Fr$_2$KU$_2$Si$_4$O$_{14}$ (space group Cmmm, #65) by HSE06 -> computed band gap E$_g$ 1.20 eV
Rb$_6$AuI$_2$Br$_3$ (space group C2/m, #12) by HSE06 -> computed band gap E$_g$ 3.98 eV
HfMnCo$_4$ (space group F$\bar{4}$3m, #216) by r²SCAN -> computed band gap E$_g$ 0.00 eV
LaScCu2Sn2 (space group P-3m1) by HSE06 -> computed band gap E$_g$ 0.00 eV
BiMoO$_4$ (space group Cmcm, #63) by HSE06 -> computed band gap E$_g$ 0.00 eV
Ag$_2$WS$_4$ (space group P$\bar{4}$2m, #111) by HSE06 -> computed band gap E$_g$ 1.85 eV
K$_3$NaU$_2$Se$_6$ (space group C2/m, #12) by HSE06 -> computed band gap E$_g$ 2.16 eV
Mn$_7$Sn(PO$_4$)$_{12}$ (space group P1, #1) by HSE06 -> computed band gap E$_g$ 0.42 eV
CrN (space group P6$_3$/mmc, #194) by HSE06 -> computed band gap E$_g$ 1.25 eV
MnNpBr6 (space group R-3) by HSE06 -> computed band gap E$_g$ 2.43 eV
RbRuF$_6$ (space group R$\bar{3}$m, #166) by GW (G₀W₀@r2SCAN) -> computed band gap E$_g$ 5.41 eV
BaCu(SeO$_4$)$_2$ (space group P$\bar{1}$, #2) by HSE06 -> computed band gap E$_g$ 4.19 eV
C$_3$H$_{18}$N$_3$Na$_3$O$_9$S$_3$ (space group R$\bar{3}$, #148) by HSE06 -> computed band gap E$_g$ 4.20 eV
Na$_2$SnGeBr$_6$ (space group R3, #146) by HSE06 -> computed band gap E$_g$ 3.15 eV
VCoRu$_2$ (space group P4/mmm, #123) by r²SCAN -> computed band gap E$_g$ 0.00 eV
Tl$_3$B$_3$S$_{10}$ (space group P$\bar{1}$, #2) by HSE06 -> computed band gap E$_g$ 2.71 eV
CeTh$_3$O$_8$ (space group Pm$\bar{3}$m, #221) by HSE06 -> computed band gap E$_g$ 3.46 eV
C$_{15}$H$_{15}$F$_3$O (space group P2$_1$, #4) by HSE06 -> computed band gap E$_g$ 4.64 eV
RbTlClF (space group P3m1, #156) by r2SCAN+rVV10 -> computed band gap E$_g$ 3.98 eV
C$_{13}$H$_{11}$NO$_3$S (space group P$\bar{1}$, #2) by r2SCAN+rVV10 -> computed band gap E$_g$ 2.03 eV
BaZnSe$_2$ (space group P4$_2$/m, #84) by HSE06 -> computed band gap E$_g$ 2.86 eV
Zn$_8$Se$_7$S (space group F$\bar{4}$3m, #216) by GW (G₀W₀@r2SCAN) -> computed band gap E$_g$ 2.75 eV
Hf$_3$CuGa$_3$ (space group C2/m, #12) by r²SCAN -> computed band gap E$_g$ 0.00 eV
K$_2$MnTe$_2$ (space group Ibam, #72) by HSE06 -> computed band gap E$_g$ 3.30 eV
YHf$_2$Co$_2$ (space group I4/mmm, #139) by r²SCAN -> computed band gap E$_g$ 0.00 eV
K$_2$NbBr$_2$Cl$_4$ (space group C2/m, #12) by HSE06 -> computed band gap E$_g$ 1.24 eV
Na$_2$MnGe$_2$Se$_6$ (space group I4/mcm, #140) by HSE06 -> computed band gap E$_g$ 2.34 eV; vs expt.: optical gap = 1.93 eV (an indirect gap, at an unstated temperature, by UV-vis-NIR spectroscopy)
Tl$_3$YSn$_2$Se$_6$ (space group C2/m, #12) by r2SCAN+rVV10 -> computed band gap E$_g$ 0.00 eV
LiCdF$_4$ (space group P$\bar{1}$, #2) by HSE06 -> computed band gap E$_g$ 2.79 eV
Fr$_2$(HF$_2$)F$_2$ (space group P4/mmm, #123) by HSE06 -> computed band gap E$_g$ 4.30 eV
Ca2BiH (space group P4/nmm) by HSE06 -> computed band gap E$_g$ 0.85 eV
Na$_3$Pu$_2$VSe$_6$ (space group C2/m, #12) by HSE06 -> computed band gap E$_g$ 0.80 eV